Calculated properties

When Ti2OsCu3Al2 [Pn-3m] is calculated with DFT (PBE), the volume is 14.0 Å³ per atom. When Th7B2C3 [Pm] is calculated with r2SCAN meta-GGA, the density is 10.66 g/cm³, the energy above competing phases is 18 meV/atom, the cohesive energy is 6.75 eV/atom and the states at Fermi level is 0.76 per eV per atom. We ran r2SCAN meta-GGA on KCr5O2N4 [P-3m1] and found that its calculated least direct gap is 1.22 eV. When Ti3SnH2 [P42/mmc] is calculated with r2SCAN meta-GGA (remark: the magnetic order is undecided), the largest atomic moment is 0.22 μB, the magnetisation is 0.20 T, the size of the spin polarisation at Fermi level is 20 % and the lead of parallel spins over the best other order is 4 meV per magnetic atom. When Li2BaAs2 [I4/mmm] is calculated with DFT (PBE), the net magnetic moment is 0.00 μB per atom. We ran HSE06 hybrid DFT on Lu2NbO5(OH) [P-1] and found that its calculated least direct gap is 5.09 eV. When LiTcIr2 [P-6m2] is calculated with r2SCAN meta-GGA, the volume is 13.9 Å³ per atom. We ran DFT (PBE) on Ni3Pt5Al8 [Pm-3m] and found that its volume is 13.8 Å³ per atom. When Ba2AcBiO6 [P21/c] is calculated with HSE06 hybrid DFT, the calculated least direct gap is 3.85 eV. When Ba2SiP4 [I-42d] is calculated with HSE06 hybrid DFT, the calculated least direct gap is 1.93 eV. When RaVO3 [P63/mmc] is calculated with r2SCAN+U, the calculated least direct gap is 0.88 eV. When NaN3 [C2/m] is calculated with the RPA on formation and cohesion (on PBEsol's orbitals), the formation energy by the RPA is 0.04 eV per atom and the cohesive energy by the RPA is 3.83 eV per atom. Experiment gives NaN3 (R-3m) a formation enthalpy of 21.7 kJ/mol (298.15 K). When ZrFeP [Pnma] (spin polarization neglected) is calculated with r2SCAN meta-GGA, the formation energy is -0.96 eV per atom. When Ba2CuF6 [Cmce] is calculated with r2SCAN+rVV10, the volume is 14.8 Å³ per atom. Experimentally, it has a volume of 15.09 Å³/atom (diffraction). We ran r2SCAN+rVV10 on Ra3AsI3 [R3c] and found that its density is 6.26 g/cm³, its energy above competing phases is 3 meV/atom and its cohesive energy is 3.59 eV/atom. When liebenbergite (Ni2SiO4) is calculated with r2SCAN+U, the largest atomic moment is 1.72 μB, the magnetisation is 0.00 T and the lead of parallel spins over the best other order is -4 meV per magnetic atom. As measured, Ni2SiO4 (Pnma) has an ordered moment of 2.03 μB (for Ni, 2 K, neutron powder diffraction). We ran r2SCAN meta-GGA on Cs4NaAu5 [Amm2] and found that its volume is 36.1 Å³ per atom. When Pb2Ru2O7 [P2/c] is calculated with r2SCAN meta-GGA, the net magnetic moment is 0.00 μB per atom. We ran r2SCAN meta-GGA on YCo3Ni2 [P6/mmm] and found that its formation energy is -0.14 eV per atom. We ran HSE06 hybrid DFT on Cu2Al4Te7 [C2] and found that its calculated band gap is 2.13 eV. When Si2IBr4 [P-1] is calculated with r2SCAN+D4, the formation energy is -0.53 eV per atom. When RbMg(CO3)F [P-6c2] is calculated with HSE06 hybrid DFT, the calculated least direct gap is 6.92 eV, the density is 3.18 g/cm³ and the energy above competing phases is 10 meV/atom. When AlSiCN [P3m1] is calculated with r2SCAN meta-GGA, the formation energy is -0.93 eV per atom. When NiFe3O6 [P21] is calculated with r2SCAN+U, the largest atomic moment is 3.87 μB, the magnetisation is 0.00 T and the lead of parallel spins over the best other order is -157 meV per magnetic atom.